Calculated properties

Q: What does GGA-PBEsol give for La3Ti3Al2C2 in Fmmm?
A: The formation energy from the elements is -0.16 eV per atom.

Q: What does r2SCAN meta-GGA give for MgGa$_{2}$ in R32, No. 155?
A: The formation energy from the elements is -0.02 eV per atom.
When MgGa2 (phase not stated) is measured, the formation enthalpy is -34.2 kJ/mol (referred to solid Mg and solid Ga).

Q: What does HSE06 hybrid DFT give for ScZrGa$_{4}$ in F-43m, No. 216?
A: The formation energy from the elements is -0.56 eV per atom.

Q: What does GGA-PBEsol give for Ga$_{2}$Al$_{2}$As$_{3}$P in Fmm2, No. 42?
A: The formation energy from the elements is -0.40 eV per atom.

Q: What does WC give for ScHf2B6 in P6/mmm?
A: The formation energy from the elements is -1.03 eV per atom.

Q: What does GGA-PBEsol give for Zr$_{2}$Ga in P6$_{3}$/mmc, No. 194?
A: The formation energy from the elements is -0.49 eV per atom.
When Zr2Ga (I4/mcm) is measured, the formation enthalpy is -160.2 kJ/mol (powder, high-temperature direct synthesis calorimetry).

Task: estimate the TM result for GePb5C2 in P3m1.
Answer: formation energy from the elements 0.81 eV per atom

Task: estimate the HSE06 hybrid DFT result for PbGe$_{2}$SeTe$_{2}$ in P3m1, No. 156 (remark: doubtful: it includes the strain energy of another functional's geometry).
Answer: formation energy from the elements -0.21 eV per atom